Within GGA-PBEsol, rutile MoO2 is found to have a total magnetic moment per atom of 0.62 Bohr magnetons per atom.
Cs2KCr2F9 [No. 194] was studied in PBE+U, where its total magnetic moment per atom equals 0.00 Bohr magnetons per atom.
Within GGA-PBE, La2YLuO6 [No. 6] (uniaxial strain ∥ [010]: -1.2%) is found to have an a-axis lattice constant of 6.034 angstrom, a unit-cell parameter b of 3.811 angstrom, a lattice parameter c of 6.520 angstrom, a density of 7.064 g cm⁻³, a mean nearest-neighbor separation of 2.293 angstrom and a distance from yttrium to the closest atom in its first coordination shell of 2.220 angstrom.
Al3InP4 [Amm2] (+2.25% uniaxial strain along [100], other dimensions held) was studied in HSE06@PBE, where its calculated energy gap equals 2.26 eV.
Within GGA-PBEsol, AlCo [No. 221] (using the TiCo cell parameters) is found to have a near-Fermi-level density of states (DOS, window half-width ≈ 0.2 eV) of 0.657 states/eV per atom, a mean Fermi velocity ⟨vF⟩ of 2.648 10⁵ m/s, a G_Hill of 81.77 GPa, a Young's modulus (Voigt–Reuss–Hill average) of 197.8 GPa, a stiffness matrix element C11 of 189.5 GPa and a stiffness matrix element C12 of 75.66 GPa. In the lab, unstrained AlCo (B2, Pm-3m) shows a Young's modulus of 294 GPa.
Mo2SSeTe2 [No. 156] ((0001)-plane biaxial strain: -0.75%) was studied in PBE+D3(BJ), where its out-of-plane strain ε⊥ for the (0001) orientation equals 0.311 %.
Janus SnSSe was studied in optB88-vdW, where its calculated smallest valence-to-conduction band gap at the same k-point equals 0.815 eV.
Within GGA-PBEsol, rock-salt ZrN [Fm-3m] is found to have a total density of states (TDOS) at EF of 0.327 states/eV per atom and a mean Fermi velocity ⟨vF⟩ of 10.43 10⁵ m/s.
Al2AsSb [No. 115] was studied in PBEsol+D3(BJ)+SOC, where its electron effective mass m* equals 0.15 m₀.
ZrTiO4 [Pmma] (-3% biaxial strain in the (001) plane) was studied in PET-MAD-S 1.6 (machine-learned potential), where its volume per atom equals 12.6 Å³ per atom.
Within MACE-MPA-0 (machine-learned potential), NaMg [No. 59] is found to have a lowest optical-branch frequency at the BZ center (negative for an imaginary mode) of 62.96 1/cm.
K5AgS3 [P-62m] (-3% biaxial strain in the (0001) plane) was studied in GGA-PBEsol, where its a-axis lattice constant equals 8.208 angstrom, its lattice parameter c equals 4.653 angstrom, its density equals 2.444 g cm⁻³, its mean nearest-neighbor separation equals 2.814 angstrom, its distance from potassium to the closest atom in its first coordination shell equals 2.896 angstrom and its longest center-to-vertex distance in the K coordination polyhedron equals 3.317 angstrom.
Within GGA-PBE, MgZnSn2O6 [No. 146] is found to have a mh* (harmonic average over directions) of 2.152 m₀.
TlO4Cl [No. 216] (+2.25% biaxial (110) strain at constant perpendicular cell length) was studied in GGA-PBE, where its strain energy equals 0.472 meV atom⁻¹ and its average in-plane stress (tensile positive) equals 0.494 GPa.
Within GGA-PBEsol, rock-salt VH [Fm-3m] (remark: doubtful: the cell is unstable against strain in DFT) is found to have a stiffness matrix element C11 of 203.3 GPa, a stiffness matrix element C12 of 221.6 GPa and a stiffness matrix element C44 of -29.02 GPa.
Within GGA-PBEsol, Sr2TiNbO6 [No. 123] is found to have a lowest optical-branch frequency at the BZ center (negative for an imaginary mode) of -80.56 1/cm.
Within r2SCAN meta-GGA, Li4GeCO6 [No. 5] (under an applied pressure of 8 GPa) (remark: doubtful) is found to have an electron effective mass m* of 1.52 m₀.
TaMnP [No. 129] (using the VMnP cell parameters) was studied in AM05, where its near-Fermi-level density of states (DOS, window half-width ≈ 0.2 eV) equals 0.702 states/eV per atom, its spin polarisation near the Fermi level equals -31.76 % and its largest atomic spin magnetic moment equals 0.826 μ_B.
L12 ScPt3 [Pm-3m] was studied in GGA-PBE, where its bulk modulus equals 200 GPa.
Within GGA-PBE, CaCu2O2 [No. 141] is found to have a volume per atom of 13.5 Å³ per atom.
cubic SbRb3 was studied in HSE06@PBE, where its calculated energy gap equals 1.08 eV. When it is measured, the band gap is 1.0 eV (cubic, Li3Bi type, p-type).
YAl2Ge2 [No. 164] was studied in GGA-PBEsol, where its volume per atom equals 20.4 Å³ per atom. In experiments on it, the volume is 20.52 Å³/atom (diffraction).
Within GGA-PBEsol, L10 FePt [No. 123] ((001)-plane biaxial strain: +0.5%) is found to have a near-Fermi-level density of states (DOS, window half-width ≈ 0.2 eV) of 0.657 states/eV per atom, a mean Fermi velocity ⟨vF⟩ of 5.074 10⁵ m/s, a spin polarisation near the Fermi level of -36.58 %, a largest atomic spin magnetic moment of 2.869 μ_B, a strain energy of 0.635 meV atom⁻¹ and an average in-plane stress (tensile positive) of 1.670 GPa. In experiments on FePt (P4/mmm), the ordered moment is 2.8 μB (for Fe, by neutron diffraction, on a bulk sample).
SiZrO4 [I-4m2] (-3.6% biaxial strain in the (001) plane) was studied in GGA-PBE, where its a-axis lattice constant equals 3.618 angstrom, its lattice parameter c equals 10.31 angstrom, its density equals 4.509 g cm⁻³, its mean nearest-neighbor separation equals 1.832 angstrom, its distance from oxygen to the closest atom in its first coordination shell equals 1.779 angstrom and its longest center-to-vertex distance in the O coordination polyhedron equals 1.838 angstrom. When unstrained SiZrO4 (phase not stated) is measured, the density is 4.56 g/cm³ (tetragonal).